Computed values

Formula & Symmetry & System & Functional & Remark & Result & experimental value \\
\hline
CrB4 & Immm & -0.8% biaxial strain in the (001) plane & PET-OMAD-S (machine-learned potential) & - & lowest optical phonon at the zone centre (negative if imaginary) 450.2 cm⁻¹ & - \\
HgB₂C₈As₈ & P3̄m1 & - & rVV10 & without LO-TO splitting & highest zone-center phonon 1226 cm⁻¹ & - \\
Ba4Y3BiO10 & P1 & - & hybrid DFT (HSE06) & - & computed smallest direct gap 4.427 eV & - \\
GaAlIn₃BAs₆ & Cm & - & DFT-LDA & doubtful: it includes the strain energy of another functional's geometry & energy of mixing from GaAl4BAs6 and GaIn4BAs6 in the Cm structure -13.11 meV/atom & - \\
Ta₃NbRh₄In₂ & Amm2 & (010)-plane biaxial strain: -0.8% & DFT (r2SCAN) & - & computed band gap 0.00 eV & - \\
Sr₂AuBiO₆ & C2/m & (010)-plane biaxial strain: +0.8% & DFT (PBEsol) & - & static dielectric constant 16.9 & - \\
Ti₂AuB₂ & Cmmm & - & MS0 & doubtful: it includes the strain energy of another functional's geometry & formation energy -0.79 eV per atom & - \\
VCo₃Ga₄ & P4/mmm & - & hybrid DFT (HSE06) & without LO-TO splitting & highest zone-center phonon 286 cm⁻¹ & - \\
SbN₂S₂ & C2/m & - & DFT-LDA & - & density of states within about 0.4 eV of the Fermi level 0.337 states/eV per atom; highest zone-centre vibration of the computed cell 2361 cm⁻¹ & - \\
AlAu & P6̄m2 & 3:3 superlattice & WC & - & volume 16.8 Å³ per atom & - \\
MgNiO₂ & P4/mmm & - & DFT (PBEsol) & - & magnetic moment 0.08 μB per atom & - \\
WCu2 & I4/mmm & - & HSEsol & - & density of states within about 0.2 eV of the Fermi level 0.419 states/eV per atom; mean Fermi velocity 6.522 10⁵ m/s & - \\
GaSb₃As₄ & P3̄m1 & - & hybrid DFT (HSE06) & - & volume 23.2 Å³ per atom & - \\
Rb₂NaInI₄ & P2/m & - & PET-MAD-S 1.6 (machine-learned potential) & - & volume 43.4 Å³ per atom & - \\
Li₂AuIn & F4̄3m & - & DFT (r2SCAN) & - & density 7.953 g/cm³; mean distance to the nearest neighbour 2.806 Å; lattice constant a 6.479 Å; mean distance from the Au site to its 8 nearest neighbours 2.806 Å & a = 6.466 Å (diffraction) \\
LaAgSi & I41md & +1.2% biaxial strain in the (001) plane & hybrid DFT (HSE06) & - & lowest optical phonon at the zone centre (negative if imaginary) 60.61 cm⁻¹ & - \\
CrPdNi4 & F-43m & - & r2SCAN+SOC & not the ground state & density of states within about 0.2 eV of the Fermi level 1.682 states/eV per atom; largest spin moment on one atom 3.459 μB; largest orbital moment on one atom, in size 0.052 μB & - \\
CoNiCu8 & P2/m & - & PBEsol+SOC & - & computed band gap 0.00 eV & - \\
LaTaO₄ & I4₁/a & - & DFT-LDA & - & volume 13.4 Å³ per atom & LaTaO4 (Cmc21): volume = 13.72 Å³/atom (diffraction) \\
Bi2TeSe2 & C2/m & - & rVV10 & - & highest zone-centre vibration of the computed cell 156.9 cm⁻¹; energy of mixing from Bi2Te3 and Bi2Se3 in the R-3m structure -6.038 meV/atom & - \\
Ga₄AlP₄As & Imm2 & (010)-plane biaxial strain: -0.8% & hybrid DFT (HSE06) & - & computed smallest direct gap 2.075 eV & - \\
ScZrP₂ & P4/mmm & - & r2SCAN+SOC & - & density of states within about 0.2 eV of the Fermi level 0.334 states/eV per atom; mean Fermi velocity 7.274 10⁵ m/s & - \\
Zr₂VSe₃Te₃ & P3m1 & - & hybrid DFT (HSE06) & - & computed band gap 0.00 eV & - \\
Mg₃Zn₃GeO₈ & C2/m & - & r2SCAN+D3(BJ)-ATM & - & electron effective mass 0.30 electron masses & - \\
CuAu-ordered CuInS₂ & P4̄m2 & (001) plane strained biaxially by +1%, remaining dimensions unchanged & DFT (r2SCAN) & without LO-TO splitting & highest zone-center phonon 296 cm⁻¹ & unstrained CuInS2 (I-42d): highest zone-centre phonon = 328 cm⁻¹ (infrared spectroscopy) \\
InGa₂Se₂ & R3m & - & PET-OMat-S (machine-learned potential) & - & volume 24.1 Å³ per atom & - \\
GeSSe & I2₁2₁2₁ & - & PET-OMAD-S (machine-learned potential) & without LO-TO splitting & highest zone-center phonon 373 cm⁻¹ & - \\
C38-type MnAlGe & - & under 15 GPa & DFT (PBEsol) & - & volume 13.1 Å³ per atom & MnAlGe (P4/nmm) at ambient pressure: volume = 15.15 Å³/atom (diffraction) \\
TiNbGaC & P3̄m1 & - & DFT (PBEsol) & - & phonon-limited resistivity at 300 K 31.0 μΩ cm & - \\
Zn₂MnI₆ & P3̄1m & - & HISS & - & magnetic moment 0.56 μB per atom & - \\
Mg₇Sn & P6̄m2 & - & SCAN & - & formation energy -0.07 eV per atom & - \\
HfPdZn4 & P4/mmm & - & PET-MAD-S 1.6 (machine-learned potential) & - & lowest optical phonon at the zone centre (negative if imaginary) 75.98 cm⁻¹ & - \\